Calculated properties

formula & symmetry & system & functional & remark & result & expt. \\
\hline
iron monoaluminide & Cmcm & - & DFT-HSE06 & - & average DOS within approximately ±0.2 eV of the Fermi level 0.223 states/eV per atom; spin polarisation of the electronic states near the Fermi level -15.35 %; highest spin magnetic moment among all atomic sites 2.768 μ_B & FeAl (Pm-3m): ordered moment = 0 μB (for Fe) \\
CrW₃Sb₈ & P422 & - & DFT-r2SCAN & not the ground state & mean atomic volume 21.2 Å^3/atom & - \\
VRh3 & Pm-3m & +1.5% uniaxial strain along [111] & DFT-PBEsol & - & average DOS within approximately ±0.2 eV of the Fermi level 0.595 states/eV per atom; mean magnitude of the group velocity on the Fermi surface 4.846 10⁵ m/s; strain energy 4.738 meV/atom; σ_uniaxial (tensile > 0) 7.551 GPa & - \\
Rb₂CdF₄ & I4/mmm & - & DFT-HSE06 & - & calculated lowest direct bandgap 7.014 eV & - \\
AgCuAl₂Se₄ & I4̄2m & - & BEEF-vdW & - & electron effective mass 0.12 m₀ & - \\
titanium phosphide & P6̄m2 & - & PBEsol+DMFT & - & long-time d-shell moment in the paramagnet (maximum over sites) 0.290 μ_B; largest unscreened (instantaneous) d-shell local moment 1.602 μ_B; quasiparticle mass enhancement 1.277 & - \\
Hf₂TiSe₆ & R3̄ & (0001) in-plane biaxial strain of +3% & r2SCAN+D3(BJ) & - & lattice parameter along the a axis 6.579 Å; unit-cell parameter c 18.16 Å; crystallographic density Dx 6.429 g/cc; average nearest-neighbor distance 2.620 Å; minimum distance from Ti to its nearest neighbors 2.602 Å; first-shell Ti bond distance (max.) 2.602 Å & - \\
Ti₂S & P3̄m1 & cell parameters taken from Hf₂S & DFT-PBEsol & - & average DOS within approximately ±0.2 eV of the Fermi level 0.678 states/eV per atom; mean magnitude of the group velocity on the Fermi surface 2.091 10⁵ m/s & - \\
PtCuPTe₂ & Cmc2₁ & - & DFT-r2SCAN & - & crystallographic density Dx 8.367 g/cc; average nearest-neighbor distance 2.486 Å; lattice parameter along the a axis 3.989 Å; length of lattice vector b 17.33 Å; unit-cell parameter c 6.255 Å; ⟨d⟩ from the Te site to its 4 NNs 2.582 Å & - \\
K₂ThPbSeS₃ & Pm & - & SG4 & - & average high-frequency dielectric constant 5.704; zero-frequency electronic refractive index (directional average) 2.388 & - \\
Ti₄CuZn & P4/mmm & - & DFT-r2SCAN & - & ρλ along the c-axis 20.88 10⁻¹⁶ Ω m² & - \\
Nb₄B₂SnSb & P6̄m2 & - & DFT-PBEsol & without LO-TO splitting & highest-frequency Γ mode without LO–TO splitting 635 cm^-1 & - \\
CoTe₅ & P2/m & P = 3 GPa & DFT (LDA) & - & frequency of the lowest Γ-point optical mode (negative values denote imaginary frequencies) -53.77 cm^-1 & - \\
CSi₅ & P3m1 & - & GFN1-xTB (tight binding) & - & mean atomic volume 18.3 Å^3/atom & - \\
Ge3O4 & P21/c & +1.5% uniaxial strain along [001] & DD-RSH-CAM & - & calculated band gap Eg 3.73 eV & - \\
Y₃ZnAl₃Si₂ & P6̄2m & - & DFT-HSE06 & - & C33 159.9 GPa; C44 78.84 GPa; Voigt-Reuss-Hill Poisson ratio ν_VRH 0.224; speed of sound (longitudinal, polycrystalline) 6.145 km/s; transverse sound velocity vt of the polycrystalline aggregate 3.666 km/s; Debye temperature from elastic constants 448.3 K & - \\
CsLuSSe & R3m & - & SCAN & - & calculated band gap Eg 2.27 eV & - \\
ZrSnPt3Se10 & P3m1 & at 6 GPa & rVV10 & - & frequency of the lowest Γ-point optical mode (negative values denote imaginary frequencies) 25.92 cm^-1 & - \\
AlGaCO & Pmm2 & - & DFT-r2SCAN & - & highest phonon frequency at q = 0 for the cell used in the calculation 817.8 cm^-1; ΔE_mix vs. P4̄m2 Al₂CO and P4̄m2 Ga₂CO -12.97 meV/atom & - \\
GaB4N4Sb & Imm2 & - & DFT-r2SCAN & - & crystallographic density Dx 5.187 g/cc; average nearest-neighbor distance 1.728 Å; lattice parameter along the a axis 2.700 Å; length of lattice vector b 2.704 Å; unit-cell parameter c 25.50 Å; average first-shell bond length around the N site 1.598 Å & - \\
KZnP & P6₃/mmc & - & TM & - & mean atomic volume 23.5 Å^3/atom & volume = 24.48 Å³/atom (diffraction) \\
K₂SrIn & P4/mmm & - & DFT-HSE06 & - & bulk modulus 8 GPa & - \\
PtCoSi & P4/nmm & - & r2SCAN+rVV10 & - & ΔEf -0.48 eV atom⁻¹ & - \\
LaRhH₆ & R3̄m & - & TASK & - & calculated band gap Eg 2.74 eV & - \\